DFT results

formula	space group	case	functional	remark	result	experimental value
cubic Lu3ScSb4	Pm-3m	+1.5% strain applied along the [111] axis	rMS-RPBEl	-	uniaxial stress, positive in tension 1.406 GPa	-
Ru2NiPdSi2	P4/mmm	-	r²SCAN	-	volume 12.7 Å³/atom	-
trigonal BaYCu2Ga2	P-3m1	-	PET-MAD-S 1.6 (machine-learned potential)	-	volume 22.6 Å³/atom	-
rhombohedral CrNiCo4Al2	R-3m	-	r2SCAN+rVV10	-	net magnetic moment 0.76 μB/atom	-
TiAlMo5	Fmm2	-	r²SCAN	-	density 8.443 g/cm³; mean distance to the nearest neighbour 2.698 Å; lattice constant c 30.73 Å; mean distance from the Al site to its 8 nearest neighbours 2.708 Å	-
Au2Ag3	P2/m	-	SevenNet-l3i5 (machine-learned potential)	-	lowest optical phonon at the zone centre (negative if imaginary) 43.75 cm⁻¹	-
Hf4RhCu	Cmmm	-	PET-MAD-S 1.6 (machine-learned potential)	-	shear modulus (Hill average) 55.66 GPa; Young's modulus (Hill average) 145.4 GPa; Poisson's ratio (Hill average) 0.306; longitudinal speed of sound in a polycrystal 3.890 km/s; transverse speed of sound in a polycrystal 2.057 km/s; elastic Debye temperature 258.7 K	-
orthorhombic Hf3TiRu2	Amm2	-	r²SCAN	-	theoretical band gap 0.00 eV	-
CuPdSn6	R-3	-	r²SCAN	-	bulk modulus 66 GPa	-
tetragonal LiAgCrO4	I-4	+3.6% strain applied along the [001] axis	SG4	-	onset of strong absorption (10 per μm) 1.902 eV; reflectance at 589 nm 30.73 %; refractive index at 589 nm 3.143; extinction coefficient at 589 nm 0.992; refractive index at 193 nm 1.753; extinction coefficient at 193 nm 0.957	-
tetragonal Hf4Ta4TeSe3	I4mm	-	r2SCAN+rVV10+SOC	-	density of states within about 0.4 eV of the Fermi level 0.553 states/eV per atom	-
C3H6N10O3	P1	at 6 GPa	mBEEF	doubtful	mean electron effective mass 4.78 m_e	-
hexagonal nitrogen	P6_3/mmc	-	DD-r2SCANH	-	theoretical band gap 14.49 eV	N2 (Pa-3): optical gap 8.5 eV (film, 6 K, VUV absorption)
TiZrCN	R3m	-	PBEsol+DMFT	-	largest lasting moment of a d shell in the paramagnet 0.043 μB; largest instantaneous moment of a d shell 1.472 μB; mass enhancement of the quasiparticles 1.080	-
orthorhombic DyLuNi2Ga4	Amm2	-	GGA-PBEsol	not the ground state	density of states within about 0.2 eV of the Fermi level 1.264 states/eV per atom; spin polarisation near the Fermi level -66.72 %; largest spin moment on one atom 4.759 μB	-
cubic Fr2TeCl6	Fm-3m	+2.4% isotropic strain within the (110) plane	GGA-PBEsol	doubtful	mean electron effective mass 0.69 m_e	-
monoclinic Sr2Cu2Cr2TeS5	Pm	-	r²SCAN	-	mean distance from the Sr site to its first shell of neighbours 3.233 Å	-
rhombohedral Ag4CuCl5	R3m	+2.4% isotropic strain within the (0001) plane	GGA-PBEsol	doubtful: the gap is so narrow that the bands may be inverted	mean electron effective mass 0.22 m_e	-
tetragonal Mg5PdIn	P4/mmm	-	HSE06	-	volume 21.3 Å³/atom	-
orthorhombic RbZnAuTe2	Cmme	+1.2% isotropic strain within the (010) plane	r²SCAN	-	volume 34.1 Å³/atom	-
monoclinic HfZr2TaSe8	P2/m	+2.4% [100] uniaxial strain, lateral dimensions fixed	rev-vdW-DF2	-	density of states within about 0.4 eV of the Fermi level 0.328 states/eV per atom; energy relative to the unstrained cell 4.867 meV/atom; uniaxial stress, positive in tension 2.699 GPa	-
hexagonal FeCoPt	P6_3/mmc	under an applied pressure of 1.5 GPa	mBEEF	-	net magnetic moment 1.71 μB/atom	-
orthorhombic CsY2H7	Cmmm	-	GGA-PBEsol	-	formation energy -0.41 eV/atom	-
rhombohedral GaBN2	R3m	-	GGA-PBEsol	-	bulk modulus 247 GPa	-